HSE06+D3 gives Sc2CF2 (R-3m) a lattice constant a of 3.262 Å, a lattice constant c of 21.59 Å, a density of 3.502 g/cm³, a mean distance to the nearest neighbour of 2.211 Å and a mean spacing of the layers of 7.199 Å. r2SCAN meta-GGA gives Sn substituting for Ga in CaAg2Ga2 (I4/mmm) (1 in 18) a lattice constant a of 4.426 Å, a lattice constant c of 10.58 Å, a mean distance from the doped site to its 5 nearest neighbours of 2.739 Å and a change in volume per atom of 1.121 %. r2SCAN meta-GGA predicts that LiAgAl$_{2}$Se$_{4}$ (I$\bar{4}$2m) has a lattice constant a of 5.541 Å and a lattice constant c of 12.36 Å. r2SCAN meta-GGA predicts that Na$_{2}$AuCoO$_{4}$ (Amm2) (remark: not the ground state) has a lattice constant a of 5.664 Å, a lattice constant b of 3.547 Å and a lattice constant c of 11.03 Å. r2SCAN meta-GGA gives Ti-site Mg ($\mathrm{Mg_{Ti}}$) in D022 TiAl$_{3}$ (I4/mmm) (11.1% Mg) a lattice constant a of 3.850 Å, a lattice constant c of 8.529 Å, a mean distance from the doped site to its 12 nearest neighbours of 2.871 Å and a change in volume per atom of 1.001 %. r2SCAN meta-GGA gives LaNi2Al3 (P6/mmm) a lattice constant a of 5.379 Å and a lattice constant c of 4.031 Å. r2SCAN meta-GGA predicts that CrB-type YGe has a lattice constant a of 4.286 Å, a lattice constant b of 10.73 Å, a lattice constant c of 3.954 Å, a density of 5.901 g/cm³, a mean distance to the nearest neighbour of 2.828 Å and a shortest distance between two atoms of 2.685 Å. Measurements on it find a = 4.262, b = 10.694, c = 3.941 Å (powder, diffraction, on the paper's own axes). HSE06 hybrid DFT predicts that La2ZnPtO6 (R-3) has a lattice constant a of 5.697 Å, a lattice constant c of 13.31 Å, a density of 8.449 g/cm³, a mean distance to the nearest neighbour of 2.085 Å and a shortest distance between two atoms of 2.004 Å. r2SCAN meta-GGA gives Al-site Pd ($\mathrm{Pd_{Al}}$) in Pt$_{3}$Al (I4/mcm) (1 in 8) a lattice constant a of 5.510 Å, a lattice constant c of 7.792 Å, a mean distance from the doped site to its 12 nearest neighbours of 2.790 Å and a change in volume per atom of 0.211 %. r2SCAN meta-GGA gives YScAl$_{4}$ (F$\bar{4}$3m) a lattice constant a of 7.714 Å. r2SCAN meta-GGA gives Cd$_{2}$HgZnTe$_{4}$ (Pm) a lattice constant a of 7.482 Å, a lattice constant b of 4.545 Å and a lattice constant c of 7.895 Å. DFT (PBEsol) predicts that Ga$_{2}$Se$_{2}$Te (Cc) has a lattice constant a of 11.82 Å, a lattice constant b of 6.989 Å and a lattice constant c of 7.625 Å. DFT (PBEsol) predicts that Au$_{3}$Sn$_{2}$Bi (P2$_{1}$/m) has a lattice constant a of 7.523 Å, a lattice constant b of 4.215 Å, a lattice constant c of 9.162 Å, a density of 12.34 g/cm³, a mean distance to the nearest neighbour of 2.833 Å and a β of the conventional cell of 106.1 °. r2SCAN meta-GGA gives Sn substituting for Al in In5AlAs6 (C2) (1 in 4) a lattice constant a of 6.063 Å, a lattice constant b of 18.20 Å, a lattice constant c of 6.066 Å, a mean distance from the doped site to its 4 nearest neighbours of 2.655 Å and a change in volume per atom of 1.717 %. r2SCAN meta-GGA predicts that As-site S ($\mathrm{S_{As}}$) (site 1 of 3) in SrPt$_{4}$As$_{6}$ (C2/c) (1 in 24) has a lattice constant a of 8.653 Å, a lattice constant b of 8.361 Å, a lattice constant c of 12.02 Å, a mean distance from the doped site to its 4 nearest neighbours of 2.483 Å and a change in volume per atom of -0.148 %. DFT (PBEsol) gives a (001) film of ScIrAl2 (about 14 Å thick (on the ordered crystal's own axes)) a lattice constant a of 4.086 Å, a lattice constant b of 9.482 Å, a mean distance to the nearest neighbour of 2.538 Å and a height between the outermost atoms of 13.10 Å. r2SCAN meta-GGA predicts that S-site Se ($\mathrm{Se_{S}}$) (site 1 of 3) in Y$_{3}$CuSiS$_{7}$ (P6$_{3}$) (1 in 28) has a lattice constant a of 9.896 Å, a lattice constant c of 5.729 Å, a mean distance from the doped site to its nearest neighbour of 2.225 Å and a change in volume per atom of 0.638 %. r2SCAN meta-GGA gives Zr$_{5}$BN$_{4}$ (I4/m) a lattice constant a of 7.359 Å and a lattice constant c of 4.631 Å. r2SCAN meta-GGA predicts that Si-site Al ($\mathrm{Al_{Si}}$) in TiNi$_{2}$Si$_{2}$ (I4/mmm) (25% Al) has a lattice constant a of 3.597 Å, a lattice constant c of 10.06 Å, a mean distance from the doped site to its 5 nearest neighbours of 2.303 Å and a change in volume per atom of 2.328 %. r2SCAN meta-GGA predicts that YPtAg (P2$_{1}$/m) has a lattice constant a of 4.526 Å, a lattice constant b of 5.617 Å, a lattice constant c of 5.318 Å, a density of 10.63 g/cm³, a mean distance to the nearest neighbour of 2.865 Å and a mean distance from Y to its 11 nearest neighbours of 3.107 Å. DFT (PBEsol) gives Si-site Ni ($\mathrm{Ni_{Si}}$) in Co$_{2}$ZnSi (Fm$\bar{3}$m) (1 in 8) a lattice constant a of 5.556 Å, a mean distance from the doped site to its 8 nearest neighbours of 2.464 Å and a change in volume per atom of 0.032 %. r2SCAN meta-GGA gives O-site S ($\mathrm{S_{O}}$) (6-fold site) in orthorhombic La$_{2}$CuO$_{4}$ (1 in 16) a lattice constant a of 5.539 Å, a lattice constant b of 13.20 Å, a lattice constant c of 5.553 Å, a mean distance from the doped site to its 2 nearest neighbours of 2.095 Å and a change in volume per atom of 6.510 %. r2SCAN+D3(BJ) predicts that HfZrSeTe$_{3}$ (P1) has a lattice constant a of 3.928 Å, a lattice constant b of 6.801 Å, a lattice constant c of 7.737 Å, a density of 6.819 g/cm³, a mean distance to the nearest neighbour of 2.775 Å and a mean distance from Hf to its 6 nearest neighbours of 2.842 Å. r2SCAN meta-GGA gives a 2D sheet of Hf$_{2}$TiS$_{6}$ a lattice constant a of 6.200 Å and a height between the outermost atoms of 2.841 Å.